formula  symmetry  system  method  remark  atomic volume [A^3/atom]  observed
AlGa3N4  P3m1  -  GGA-PBEsol  -  11.1  -
wurtzite GaP  -  -  MS2  -  20.7  GaP (F-43m): volume 20.24 Å³/atom (diffraction)
ordered NbAs0.5P0.5  #8  +0.8% uniaxial strain along [100]  PET-OMAD-S (machine-learned potential)  -  16.4  -
beta-MnO2  #136  -  MACE-MPA-0 (machine-learned potential)  not the ground state  9.8  volume 9.25 Å³/atom (diffraction)
RbKNiF4  P4/mmm  -  PBE+U  -  16.4  -
AgInCuSn  #6  at 1 GPa  GGA-PBE  -  20.7  -
WTi2SnS8  #12  -  GFN1-xTB (tight binding)  -  18.6  -
HfWC2  R-3m  +1.2% biaxial strain in the (11-20) plane  r²SCAN  -  11.4  -
LiCaCuAl  #216  -  GGA-PBE  -  18.8  -
Hf3TiO8  Amm2  -  MACE-MPA-0 (machine-learned potential)  -  11.0  -
CaTaNb2O6  #38  -  GGA-PBE  -  12.8  -
TaPtSe4  C2/m  at 4 GPa  DFT-LDA  -  20.1  -